HSE12s run on La4AsTe3 in Cmmm finished: volume = 32.8 Å³/atom
r²SCAN run on MgZnHg2SeTe3 in Amm2 finished: volume = 31.4 Å³/atom
PET-OMat-S (machine-learned potential) run on orthorhombic Ni2Pt2CoMo3 in Pmmm finished: lowest optical phonon at the zone centre (negative if imaginary) = 77.62 cm⁻¹
RPA@r²SCAN run on tetragonal CdPt2Sc in P4/mmm finished: formation energy = -0.83 eV/atom
PBEsol+D3(BJ) run on tetragonal SbGaO2Se in P4mm finished: volume = 16.1 Å³/atom
WC run on Zn2Si2As3Sb in C2 (remark: doubtful: it includes the strain energy of another functional's geometry) finished: formation energy = -0.10 eV/atom
PBEsol run on cubic InNi4BaO7 in F-43m finished: density of states within about 0.4 eV of the Fermi level = 0.675 states/eV per atom, spin polarisation near the Fermi level = -71.61 %, largest spin moment on one atom = 1.554 μB
HSE06 run on trigonal TlSrO6Br in P312 (remark: doubtful: two programs disagree under PBEsol) finished: calculated smallest direct gap = 2.678 eV
PBEsol run on tetragonal InPdZrLi in P4/nmm finished: volume = 18.0 Å³/atom
HSE06 run on orthorhombic Hf3Pb2CaO9 in Cmmm, pressurized to 4.5 GPa finished: calculated band gap = 4.26 eV
PBEsol run on orthorhombic ordered Sr2InZn3Sn1.5Ge2.5 in Fmm2, (001) biaxial strain, ε = -0.75% finished: volume = 22.3 Å³/atom
rVV10 run on rhombohedral Ga3N2As in R32 finished: shear modulus (Hill average) = 15.93 GPa, Young's modulus (Hill average) = 42.01 GPa, elastic constant C11 = 164.1 GPa, elastic constant C12 = 57.38 GPa, elastic constant C13 = 11.77 GPa
r²SCAN run on stannite-type copper zinc germanium sulfide, +3% shear deformation between [001] and [100] finished: median energy of the optical transitions = 5.103 eV, energy relative to the unstrained cell = 2.644 meV/atom, shear stress = 1.545 GPa
r²SCAN+rVV10 run on trigonal ordered HfS1.25Te0.75 in P3m1 (remark: doubtful: it includes the strain energy of another functional's geometry) finished: formation energy = -1.51 eV/atom
MACE-MPA-0 (machine-learned potential) run on tetragonal SnCd4Se5 in I4/mmm finished: bulk modulus = 53 GPa
r²SCAN run on Mn5Fe in Amm2 finished: volume = 10.3 Å³/atom
MACE-MPA-0 (machine-learned potential) run on orthorhombic PdMoSi in Pnma (remark: doubtful: it relaxed to a cell whose proportions differ from the given one's by over 8%) finished: formation energy = -0.47 eV/atom
HSE06 run on gamma-tellurium dioxide in P2_12_12_1, -1% [001] uniaxial strain finished: lattice constant a = 4.483 Å, lattice constant b = 4.952 Å, lattice constant c = 8.781 Å, density = 5.438 g/cm³, mean distance to the nearest neighbour = 1.861 Å, shortest distance from O to its first shell of neighbours = 1.848 Å; vs lab value: TeO2 (P212121): a = 4.343 Å (single crystal, 296 K, single-crystal X-ray diffraction, on the paper's own axes); unstrained TeO2 (phase not stated): density 5.91 g/cm³ (one of two forms listed, form not named)
r²SCAN+D3(BJ) run on ScSeF in C2/m, on the lattice of InSeF finished: shear modulus (Hill average) = 12.53 GPa, Young's modulus (Hill average) = 31.14 GPa, Poisson's ratio (Hill average) = 0.243
HSE06 run on γ-MoC in P-6m2, +1.8% shear strain between [0001] and [11-20] finished: calculated band gap = 0.00 eV; vs lab value: unstrained MoC (phase not stated): band gap 0 eV (a metal, no gap)
MACE-MPA-0 (machine-learned potential) run on cubic Al2NiRh in Fm-3m finished: volume = 13.0 Å³/atom
LDA run on C8H6I2N2 in Pca21 (remark: doubtful: it includes the strain energy of another functional's geometry) finished: formation energy = -0.06 eV/atom
GFN1-xTB (tight binding) run on cubic palladium in Fm-3m finished: volume = 15.8 Å³/atom; vs lab value: volume 14.75 Å³/atom (diffraction)
LDA (VWN) run on L12 Fe3Ga in Pm-3m, -1.5% uniaxial strain along [111] finished: density of states within about 0.2 eV of the Fermi level = 0.664 states/eV per atom, mean Fermi velocity = 2.556 10⁵ m/s, spin polarisation near the Fermi level = 4.74 %, largest spin moment on one atom = 2.247 μB; vs lab value: unstrained Fe3Ga (Fm-3m): ordered moment 1.5 μB (for Fe, 298 K, site A)